DFT results

## CoCaGe in Pnma, under 6 GPa
PET-OMAD-S (machine-learned potential) results
average volume per atom: 15.9 Å^3/atom

## BBr3 in P63/m, under 8 GPa
rev-vdW-DF2 results
average volume per atom: 21.4 Å^3/atom

## C7H9NO2S in P1
rVV10 results
remark: doubtful: the cell isn't fully relaxed
average volume per atom: 9.5 Å^3/atom
lab value: volume 10.14 Å³/atom (295 K, diffraction)

## AlCo2Si in Fm-3m, FM state
DFT (LDA) results
average volume per atom: 10.5 Å^3/atom

## NbSiSe in P4/nmm, +1.6% (001) biaxial strain
r²SCAN+D3(BJ) results
average volume per atom: 18.4 Å^3/atom

## CuRu3Y2 in R-3m
PET-MAD-S 1.6 (machine-learned potential) results
average volume per atom: 17.4 Å^3/atom

## ordered PbS0.5Te0.5 in R3m
SevenNet-l3i5 (machine-learned potential) results
average volume per atom: 31.0 Å^3/atom

## SnAuNi in F-43m
SevenNet-0 (machine-learned potential) results
average volume per atom: 19.9 Å^3/atom

## CdBi2O6 in P-31m
LAK results
average volume per atom: 14.6 Å^3/atom
lab value: CdBi2O6 (P321): volume 13.93 Å³/atom (diffraction)

## PbCdRb2Te4 in I-42m
BLYP+D3 results
average volume per atom: 38.6 Å^3/atom

## Mg2YPO6 in R3
rSCAN results
average volume per atom: 10.2 Å^3/atom

## AuLaZn2Te4 in P2/m, under 1 GPa
DFT-PBEsol results
remark: doubtful: the cell's symmetry or starting geometry may have kept it from a lower structure
average volume per atom: 25.7 Å^3/atom

## Li4Co3IrTe8 in R-3m
r²SCAN+rVV10 results
average volume per atom: 25.9 Å^3/atom

## ordered GaP0.875Sb0.125 in I-42m, -1.6% (001) biaxial strain
DFT-PBEsol results
average volume per atom: 20.6 Å^3/atom

## MnLi2SiSe4 in I-42m
DFT-HSE06 results
average volume per atom: 23.3 Å^3/atom

## Th4N2Bi2SO in C222, +1% biaxial strain in the (100) plane
DFT-r2SCAN results
average volume per atom: 23.8 Å^3/atom

## Co3Ir2Si5 in C2/m, -1.6% uniaxial strain along [100]
DFT-PBEsol results
average volume per atom: 11.8 Å^3/atom

## In2AsAl2P5 in I-4m2
OFR2 results
average volume per atom: 22.5 Å^3/atom

## Ag4Pd2Ti in C2/m, under 20 GPa
EAM (force field) results
average volume per atom: 14.7 Å^3/atom

## ZrCu2Cs2Te4 in C222
DFT-PBEsol results
average volume per atom: 32.8 Å^3/atom

## Mg2Hg5Se7 in R-3m
DFT-r2SCAN results
average volume per atom: 22.9 Å^3/atom

## ordered Sn0.2Ge0.8Te in C2/m
SevenNet-l3i5 (machine-learned potential) results
average volume per atom: 28.3 Å^3/atom

## ZrGa2-type Al2Ti, under 1.5 GPa
DFT-HSE06 results
average volume per atom: 15.5 Å^3/atom
lab value: Al2Ti (Cmmm) at ambient pressure: volume 16.09 Å³/atom (diffraction)

## RuHf11 in Immm
DFT-PBEsol results
average volume per atom: 20.7 Å^3/atom

## PbSnHgSe3 in P21/m
DFT-HSE06 results
average volume per atom: 30.5 Å^3/atom

## Pu2SOF2 in P-4m2, P-4m2-ordered, unlike-pair fraction 33%
DFT-r2SCAN results
average volume per atom: 17.8 Å^3/atom

## Al2TiO5 in Pnnm, +3% biaxial strain in the (010) plane
DFT-r2SCAN results
average volume per atom: 12.1 Å^3/atom

## TaMoTiO6 in P-31c
DFT-PBEsol results
average volume per atom: 11.0 Å^3/atom

## GaAl4NP4 in Imm2, -2% axial strain in the [001] direction
PET-OMat-S (machine-learned potential) results
average volume per atom: 18.5 Å^3/atom

## Ni2Ir2Ge3Si in Pm
DFT-r2SCAN results
average volume per atom: 14.4 Å^3/atom

## C28H14O6 in P21/c
SevenNet-0+D3(BJ) (machine-learned potential) results
average volume per atom: 9.7 Å^3/atom
lab value: volume 10.24 Å³/atom (diffraction)

## Ni3C in P6322
PET-MAD-S 1.6 (machine-learned potential) results
average volume per atom: 9.6 Å^3/atom